First-principles data

crystal  space group  system  observed  method  remark  result
ScInNb2S8  P2  -  -  MACE-MPA-0+D3(BJ) (machine-learned potential)  -  shear modulus (VRH average) 32.81 GPa; VRH Young's modulus 85.38 GPa; maximum phonon frequency at Γ (simulation cell) 368.9 cm^-1; isotropic Poisson ratio (VRH) 0.301; polycrystalline longitudinal elastic wave velocity v_l 5.306 km/s; polycrystalline shear wave velocity 2.831 km/s
γ-nitrogen (N)  -  at 1 GPa  -  HSE06+D3  -  lowest Γ-point phonon frequency excluding acoustic modes (imaginary reported as negative) 45.13 cm^-1
cuprite copper(I) oxide  -  at 2 GPa  Cu2O (Pn-3m) at ambient pressure: volume 12.96 Å³/atom (diffraction)  HISS  -  volume 12.8 Å3/atom
Ge₂HfNbTa₂  Cmcm, No. 63  -  -  MACE-MPA-0 (machine-learned potential)  -  shear modulus (VRH average) 48.74 GPa; VRH Young's modulus 133.9 GPa; maximum phonon frequency at Γ (simulation cell) 240.5 cm^-1; isotropic Poisson ratio (VRH) 0.374; polycrystalline longitudinal elastic wave velocity v_l 4.481 km/s; polycrystalline shear wave velocity 2.012 km/s
W2TiC3  I4/mmm  -  -  PBEsol  -  volume 10.1 Å3/atom
Ga₃InSb₄  Cm, No. 8  -  -  HISS  -  conduction-band effective mass 0.05 m_0
MgNY₃  Pmmm, No. 47  -  -  PET-OMat-S (machine-learned potential)  without LO-TO splitting  highest Γ-point phonon frequency 365 cm^-1
DyZr2N3  P-3m1  -  -  r²SCAN  -  net magnetization 0.78 μ_B/atom